lithium nickel nitride (LiNiN) (No. 14)
functional: a learned potential, on a structure that the potential relaxed and DFT didn't
volume of the MLFF-optimized structure without DFT optimization: 10.45 Å3/atom
formation energy from a machine-learning potential on its own relaxed structure without DFT relaxation: -0.170 eV atom⁻¹
ΔE_MLIP vs. competing phases (MLIP-relaxed, not DFT-relaxed): 101 meV/atom

Er11Au3 (P21/m)
functional: a learned potential, on a structure that the potential relaxed and DFT didn't
volume of the MLFF-optimized structure without DFT optimization: 26.39 Å3/atom
formation energy from a machine-learning potential on its own relaxed structure without DFT relaxation: -0.355 eV atom⁻¹
ΔE_MLIP vs. competing phases (MLIP-relaxed, not DFT-relaxed): 46 meV/atom

Li6BN3 (No. 47)
functional: a learned potential, on a structure that the potential relaxed and DFT didn't
volume of the MLFF-optimized structure without DFT optimization: 10.52 Å3/atom
formation energy from a machine-learning potential on its own relaxed structure without DFT relaxation: -0.700 eV atom⁻¹
ΔE_MLIP vs. competing phases (MLIP-relaxed, not DFT-relaxed): 38 meV/atom

TlPdSb2O8 (No. 113)
functional: a learned potential, on a structure that the potential relaxed and DFT didn't
volume of the MLFF-optimized structure without DFT optimization: 12.06 Å3/atom
formation energy from a machine-learning potential on its own relaxed structure without DFT relaxation: -1.137 eV atom⁻¹
ΔE_MLIP vs. competing phases (MLIP-relaxed, not DFT-relaxed): 67 meV/atom

SrCrB2O5 (Pmma)
functional: a learned potential, on a structure that the potential relaxed and DFT didn't
volume of the MLFF-optimized structure without DFT optimization: 12.21 Å3/atom
formation energy from a machine-learning potential on its own relaxed structure without DFT relaxation: -2.692 eV atom⁻¹
ΔE_MLIP vs. competing phases (MLIP-relaxed, not DFT-relaxed): 123 meV/atom

AlVBO4 (No. 74)
functional: a learned potential, on a structure that the potential relaxed and DFT didn't
volume of the MLFF-optimized structure without DFT optimization: 7.99 Å3/atom
formation energy from a machine-learning potential on its own relaxed structure without DFT relaxation: -2.598 eV atom⁻¹
ΔE_MLIP vs. competing phases (MLIP-relaxed, not DFT-relaxed): 285 meV/atom

Ca2NiRh5B2 (P4/mbm)
functional: a learned potential, on a structure that the potential relaxed and DFT didn't
volume of the MLFF-optimized structure without DFT optimization: 13.50 Å3/atom
formation energy from a machine-learning potential on its own relaxed structure without DFT relaxation: -0.396 eV atom⁻¹
ΔE_MLIP vs. competing phases (MLIP-relaxed, not DFT-relaxed): 81 meV/atom

lithium oxide (LiO) (No. 14)
functional: a learned potential, on a structure that the potential relaxed and DFT didn't
volume of the MLFF-optimized structure without DFT optimization: 8.53 Å3/atom
formation energy from a machine-learning potential on its own relaxed structure without DFT relaxation: -1.624 eV atom⁻¹
ΔE_MLIP vs. competing phases (MLIP-relaxed, not DFT-relaxed): 20 meV/atom
measured: Li2O2 (P63/mmc): formation enthalpy -634.3 kJ/mol (298.15 K); LiO (P63/mmc): volume 8.37 Å³/atom (diffraction)